Computed values

Li7N2Cl (space group R3m) / r2SCANh / volume: 11 Å³ per atom
lithium yttrium antimonide (Li3YSb2) (space group #164), no spin / DFT (PBE) / volume: 21 Å³ per atom
rubidium nickel chloride (Rb4Ni3Cl10) (space group #139) / r2SCAN meta-GGA / volume: 24 Å³ per atom
scandium iridium boride (ScIr3B) (space group #221) / r2SCAN meta-GGA / volume: 14 Å³ per atom [experiment: volume = 12.79 Å³/atom (diffraction)]
SrAs2O6 (space group P63/mcm) / r2SCAN meta-GGA / volume: 12 Å³ per atom
potassium platinum silicide (K2Pt4Si) (space group #119) / r2SCAN meta-GGA / volume: 24 Å³ per atom
manganese aluminum silicide (MnAlSi) (space group #43) / DFT (PBE) / volume: 12 Å³ per atom
SrCaRh intermetallic (space group #62) / DFT (PBE) / volume: 28 Å³ per atom